First-principles data

formula  symmetry  system  measured  method  remark  result
Sn2CaTe3  #164  (10-10)-oriented surface, 7.7 Å thick  -  HSE06  -  ionization energy 5.04 eV
Zr3Ir  Pm-3n  -  -  HSE06  -  density of states within about 0.4 eV of the Fermi level 0.893 states/eV per atom
ordered Sn0.5Ge0.5Se0.125S0.875  #1  -  -  r²SCAN+rVV10  doubtful  hole mass (harmonic mean over directions) 0.737 m_e
WNaCs2F6  #225  neutral interstitial sodium (Na_i), simulation box of 30 atoms  -  r²SCAN-L  doubtful: the average over energy may be far from the value at the Fermi level itself, and can even change the other way  density of states within about 0.4 eV of the Fermi level 0.762 states/eV per atom
SrMg2Pt  R3m  (11-20) surface, 11.5 Å film  -  PBEsol  doubtful  density of states within about 0.2 eV of the Fermi level 0.484 states/eV per atom
CsCaSbBr6  P312  (11-20) surface, 3.7 Å film  -  optB88-vdW  -  calculated smallest direct gap 2.271 eV
In3BiSe6  #11  (010)-oriented surface, 4.1 Å thick  -  r²SCAN  -  mean distance to the nearest neighbour 2.572 Å; distance between the film's outermost nuclei 4.249 Å; shortest distance between two atoms 2.455 Å
Tl2PdNaF6  #139  -  -  PBEsol  -  density of states within about 0.2 eV of the Fermi level 0.495 states/eV per atom
double perovskite OsFeCa2O6  -  -  band gap 1.2 eV  HSE06  doubtful  calculated widest gap near the Fermi level 2.171 eV; calculated gap between filled and empty levels 2.171 eV; largest spin moment on one atom 4.158 μB
IrBa2O4  #139  lutetium-for-barium substitution (Lu_Ba), 1 of 10 replaced  -  r²SCAN+D3(BJ)  -  substitution energy -1.07 eV
SnLi4O4  #63  -  -  PBEsol  -  hole mass (harmonic mean over directions) 1.457 m_e; shear modulus (Hill average) 42.08 GPa; Young's modulus (Hill average) 107.0 GPa; highest zone-centre vibration of the computed cell 677.9 cm⁻¹; Poisson's ratio (Hill average) 0.271; longitudinal speed of sound in a polycrystal 6.020 km/s
Pt4Fe  #87  (110)-oriented surface, 8.7 Å thick  -  HSE06  -  calculated band gap 0.00 eV
Ni8P  #139  (110)-oriented surface, 10.3 Å thick  -  PET-OMat-S (machine-learned potential)  -  surface energy 2.44 J/m2
Al5P2AsSb2  Imm2  (100) surface, 6.1 Å film  -  HISS+SOC  -  electron affinity 4.91 eV
MoWSi6C8  Amm2  -  -  PBEsol  -  formation energy 0.22 eV/atom
Pd3PtTe5Se3  #1  -  -  rev-vdW-DF2  -  volume 23.1 Å³/atom
AgNO3  #167  mercury-for-silver substitution (Hg_Ag), 1 of 6 replaced  -  PBE0  doubtful  calculated widest gap near the Fermi level 1.727 eV
Sn2InAu4  #55  (010)-oriented surface, 5.2 Å thick  -  r²SCAN  -  work function 4.25 eV
Pt4Co  #166  -  -  PET-OMat-S (machine-learned potential)  -  lowest optical phonon at the zone centre (negative if imaginary) 41.51 cm⁻¹
Y2CN2O2  #164  phosphorus-for-nitrogen substitution (P_N), 1 of 18 replaced  -  HSE06  -  calculated widest gap near the Fermi level 4.734 eV; calculated gap between filled and empty levels 4.734 eV
Bi3InS6  Cmc21  -  -  LDA  -  calculated widest gap near the Fermi level 1.394 eV; calculated gap between filled and empty levels 1.394 eV
α-AlNaH4  -  neutral aluminum-on-sodium antisite (Al_Na), simulation box of 60 atoms  -  HSE06  -  calculated widest gap near the Fermi level 3.208 eV; calculated gap between filled and empty levels 3.208 eV
RuCuBr6  #12  atomically thin sheet, 1-layer  -  rVV10  -  net magnetic moment 0.36 μB/atom
Ag2InGaSe2Te2  C2  (100) surface, 9.3 Å film  -  r²SCAN+D4  doubtful: the cells may differ in a second way, such as a distortion that only some of them made, so their differences needn't come from the stated change  ionization energy 5.53 eV
rock-salt PbTe  Fm-3m  (110) surface, 6.8 Å film  PbTe (cubic, Fm-3m): work function 5 eV (298 K)  PBEsol  -  work function 4.48 eV
CuRh5  #12  (010)-oriented surface, 3.8 Å thick  -  HSE06  -  work function 5.02 eV
CdAg2P2S6  -  neutral phosphorus-on-sulfur antisite (P_S) in a sheet, simulation box of 33 atoms  -  HSE06  doubtful  ionization energy 6.25 eV
TlRbBr3  #148  zinc-for-thallium substitution (Zn_Tl) (site 1 of 2), 1 of 6 replaced  -  r²SCAN  -  substitution energy 0.00 eV
ordered ZrS0.5Se1.5  #31  atomically thin sheet, 1-layer  -  PET-MAD-S 1.6+D3(BJ) (machine-learned potential)  -  cleavage energy 0.33 J/m2
ScYN2  #141  -  -  PET-OMAD-S+D3(BJ) (machine-learned potential)  -  shear modulus (Hill average) 142.1 GPa; Young's modulus (Hill average) 339.1 GPa; elastic constant C11 388.1 GPa; elastic constant C12 75.82 GPa; elastic constant C13 79.65 GPa; elastic constant C33 409.8 GPa
HgIn4SeTe2  #10  gallium-for-mercury substitution (Ga_Hg), 1 of 4 replaced  -  HSE06  -  density of states within about 0.4 eV of the Fermi level 0.301 states/eV per atom
ordered BaPb3Se2.5S1.5  #139  -  -  HSE06  -  volume 30.1 Å³/atom